DFT results

Na$_2$H$_4$NiSe$_2$O$_{10}$ [P$\bar{1}$, triclinic], selenium-site niobium (Nb$_\text{Se}$), 1 out of 4 by HSE => computed widest gap near the Fermi level 2.602 eV, computed gap between filled and empty levels 2.602 eV, net spin moment of the cell 3 μB, largest spin moment on one atom 1.760 μB
AsP, Sb substituting for As in a sheet, 1 in 16 by r²SCAN => computed widest gap near the Fermi level 2.009 eV, computed gap between filled and empty levels 2.009 eV
AuI [Fddd], Ni substituting for Au, 1 in 16 by HSE => computed widest gap near the Fermi level 2.289 eV, computed gap between filled and empty levels 2.289 eV, net spin moment of the cell 1 μB, largest spin moment on one atom 0.978 μB
RbK₂Cu₃As₂ [R3̄m], Ge-for-As substitution, 1 out of 8 by HSE => computed widest gap near the Fermi level 1.016 eV, computed gap between filled and empty levels 0.000 eV, net spin moment of the cell 1 μB, largest spin moment on one atom 0.233 μB
MgCd$_4$Zn$_3$O$_8$ [P3m1, trigonal], neutral antisite zinc on the cadmium sublattice (Zn$_\text{Cd}$) (site 2 of 4), simulation box of 48 atoms by HISS => computed widest gap near the Fermi level 1.893 eV, computed gap between filled and empty levels 1.893 eV
LiMgFeO$_3$ [C2, monoclinic], iron-site tin (Sn$_\text{Fe}$), 1 out of 8 by HSE => computed widest gap near the Fermi level 2.300 eV, net spin moment of the cell 4 μB, largest spin moment on one atom 4.150 μB
CuTa$_2$O$_6$ [Imm2, orthorhombic], copper-site silver (Ag$_\text{Cu}$), 1 out of 4 by PBE0 (remark: doubtful) => computed widest gap near the Fermi level 2.600 eV [experiment: undoped CuTa2O6 (phase not stated): band gap 2.4 eV]
YScN$_2$ [Pmm2, orthorhombic] by GW (G0W0 from r²SCAN) => computed widest gap near the Fermi level 0.719 eV, computed gap between filled and empty levels 0.719 eV
stannite CZGeS, Si_{Cu} center, 1 out of 10 by optB88-vdW (remark: doubtful) => computed widest gap near the Fermi level 0.446 eV [experiment: undoped Cu2ZnGeS4 (stannite, I-42m): band gap 2.25 eV (300 K, direct)]
HfZr$_3$S$_4$Se$_4$ [P1, triclinic], neutral zirconium vacancy (V$_\text{Zr}$) (site 3 of 3), simulation box of 24 atoms by M11 => computed widest gap near the Fermi level 5.886 eV, computed gap between filled and empty levels 5.886 eV
AuCuSeS$_3$ [P2$_1$/m, monoclinic] by HISS => computed widest gap near the Fermi level 1.570 eV, computed gap between filled and empty levels 1.570 eV
BaSrTe$_2$ [R3m, rhombohedral], tellurium-site arsenic (As$_\text{Te}$) (site 2 of 2), 1 out of 14 by HISS (remark: doubtful: the run may have ended in a false, metastable or unconverged electronic or spin state) => computed widest gap near the Fermi level 1.410 eV, computed gap between filled and empty levels 1.410 eV, largest spin moment on one atom 0.649 μB
monoclinic WO3 [P21/c], Ga substituting for W (site 1 of 2), 1 in 8 by HSE (remark: doubtful) => computed widest gap near the Fermi level 1.453 eV [experiment: undoped WO3 (P21/c): band gap 2.8 eV (approximate)]
β-BeO, beryllium-site rhodium (Rh$_\text{Be}$), 1 out of 16 by DD-RSH-CAM => computed widest gap near the Fermi level 6.679 eV, computed gap between filled and empty levels 6.679 eV, net spin moment of the cell 3 μB, largest spin moment on one atom 2.374 μB [experiment: undoped BeO (wurtzite, P63mc): band gap 10.6 eV]
Ga$_3$NP$_2$ [R3, rhombohedral], neutral oxygen interstitial (O$_\text{i}$), simulation box of 24 atoms by r²SCAN => computed widest gap near the Fermi level 0.229 eV, computed gap between filled and empty levels 0.229 eV
thortveitite-type Sc$_2$Ge$_2$O$_7$ [C2/m, monoclinic], germanium-site silicon (Si$_\text{Ge}$), 1 out of 6 by DD-r²SCANH => computed widest gap near the Fermi level 7.901 eV, computed gap between filled and empty levels 7.901 eV
Cd$_5$S$_3$Se$_2$ [Cm, monoclinic], sulfur-site tellurium (Te$_\text{S}$) (site 1 of 2), 1 out of 9 by DD-RSH-CAM => computed widest gap near the Fermi level 1.953 eV, computed gap between filled and empty levels 1.953 eV
GeO$_2$ [Pna2$_1$, orthorhombic], neutral native oxygen interstitial (O$_\text{i}$), simulation box of 24 atoms by DD-RSH-CAM => computed widest gap near the Fermi level 7.565 eV, computed gap between filled and empty levels 7.565 eV [experiment: undoped GeO2 (amorphous): optical gap 5.6 eV (absorption edge, fused glass)]
PbZn3S4 [P-43m], Li substituting for Zn, 1 in 12 by r²SCAN+rVV10 => computed widest gap near the Fermi level 1.242 eV, computed gap between filled and empty levels 0.000 eV
Cu2ZnSiSTe3 [Cm] by LDA => computed widest gap near the Fermi level 0.209 eV, computed gap between filled and empty levels 0.209 eV
Zr2TiGeO8 [P2], Al substituting for Ge, 1 in 4 by GGA-PBEsol => computed widest gap near the Fermi level 2.935 eV, computed gap between filled and empty levels 0.000 eV
Cu2SiTe3 [Cc] by MGGAC => computed widest gap near the Fermi level 0.742 eV, computed gap between filled and empty levels 0.742 eV
Mg$_2$SiO$_4$ [Cmc2$_1$, orthorhombic], silicon-site palladium (Pd$_\text{Si}$), x_Pd = 25% by GGA-PBEsol (remark: doubtful) => computed widest gap near the Fermi level 1.799 eV [experiment: undoped Mg2SiO4 (forsterite, Pnma): band gap 8.7 eV (300 K, normal-incidence specular reflectance)]
Tl$_2$TeCl$_2$Br$_4$ [C2/m, monoclinic], thallium-site indium (In$_\text{Tl}$), 1 out of 8 by r²SCAN0 => computed widest gap near the Fermi level 3.628 eV, computed gap between filled and empty levels 3.628 eV